Calculated properties

L12 Pt<sub>3</sub>Ga
functional: BEEF-vdW
energy of formation: -0.41 eV per atom
measured: formation enthalpy = -165 kJ/mol, or -0.428 eV/atom (powder, direct synthesis calorimetry at 1373 K)

Ni5Pt3Al2 [Pm]
functional: GGA-PBEsol
longitudinal speed of sound in a polycrystal: 5.069 km/s
transverse speed of sound in a polycrystal: 2.420 km/s
elastic Debye temperature: 350.2 K